With HSE, we obtain for CuInBi (#186) a calculated band gap of 0.0 eV.

As measured, Cu2GeSe3 (Imm2) has a band gap of 0.78 eV. Calculations on Cu2GeSe3 (#157) with vdW-DF2 yield a calculated band gap of 0.0 eV.

Calculations on Ag3Sb (Pmmn) (+2.25% biaxial strain in the (010) plane, other dimensions held) with r²SCAN yield a lowest optical phonon at the zone centre (negative if imaginary) of 38.54 cm⁻¹.

Calculations on A15 Nb3Rh with r²SCAN yield a density of states within about 0.2 eV of the Fermi level of 0.637 states/eV per atom, a shear modulus (Hill average) of 94.28 GPa, a Young's modulus (Hill average) of 246.6 GPa, an elastic constant C11 of 404.2 GPa, an elastic constant C12 of 119.2 GPa and an elastic constant C44 of 71.08 GPa.